Calculated properties

* YAu3Ga2 (P-1): PBEsol lattice constant a 4.419 Å, lattice constant b 6.569 Å, lattice constant c 8.201 Å
* Ir$_2$Ni$_4$GaSi (P$\bar{4}$m2), As at the Si position, 1/4 substitution: PBEsol lattice constant a 3.750 Å, lattice constant c 6.806 Å, mean distance from the doped site to its 12 nearest neighbours 2.575 Å, change in volume per atom 0.652 %
* CsBiSSe (R3m): HSE06 lattice constant a 4.258 Å, lattice constant c 24.67 Å, density 5.825 g/cm³, mean distance to the nearest neighbour 3.046 Å, mean distance from Se to its 3 nearest neighbours 2.952 Å
* WAlO4 (Cmmm), Ag substituting for W, 1 in 4: r2SCAN lattice constant a 6.352 Å, lattice constant b 6.661 Å, lattice constant c 2.939 Å, mean distance from the doped site to its 6 nearest neighbours 2.201 Å, change in volume per atom 4.299 %
* CdZn2S3 (Cm), Ag substituting for Cd (site 2 of 2), 1 in 6: r2SCAN lattice constant a 14.58 Å, lattice constant b 3.874 Å, lattice constant c 9.408 Å, mean distance from the doped site to its 4 nearest neighbours 2.476 Å, change in volume per atom -0.676 %
* ZB indium monophosphide: r2SCAN lattice constant a 5.907 Å; vs expt.: a = 5.867 Å (zincblende, 298 K)
* chalcopyrite cadmium germanium diphosphide (I$\bar{4}$2d): HSE06 lattice constant a 5.765 Å, lattice constant c 10.83 Å; vs expt.: a = 5.743, c = 10.774 Å (tetragonal)
* Cu$_2$InBi$_2$Se$_2$O$_4$ (I4/mmm), Ge at the In position, 1/4 substitution: rVV10 lattice constant a 3.884 Å, lattice constant c 24.95 Å, mean distance from the doped site to its 8 nearest neighbours 2.309 Å, change in volume per atom -0.591 %
* Ba$_2$Ti$_6$O$_{13}$ (C2/m), La at the Ti position (site 3 of 3), 1/12 substitution: r2SCAN lattice constant a 15.63 Å, lattice constant b 3.958 Å, lattice constant c 9.022 Å, mean distance from the doped site to its 6 nearest neighbours 2.415 Å, change in volume per atom 3.599 %
* Sc$_2$Rh$_3$Sn$_2$ (R3m), Bi at the Sn position (11-fold site), 1/8 substitution: r2SCAN lattice constant a 4.498 Å, lattice constant c 21.93 Å, mean distance from the doped site to its 11 nearest neighbours 3.006 Å, change in volume per atom 0.556 %
* Co$_5$Pd$_3$ (I4/mmm): PBEsol lattice constant a 5.177 Å, lattice constant c 7.270 Å
* Mn$_3$Fe$_2$Si$_3$ (P6$_3$/mcm): PBEsol lattice constant a 6.571 Å, lattice constant c 4.605 Å; vs expt.: a = 6.863, c = 4.763 Å (300 K, time-of-flight neutron powder diffraction)